DFT results

HSE06 gives FeCr2S4 (C2/m) (-2.4% biaxial strain in the (001) plane) a volume of 13 Å³/atom. Experiment gives unstrained FeCr2S4 (Fd-3m) a volume of 17.85 Å³/atom (diffraction).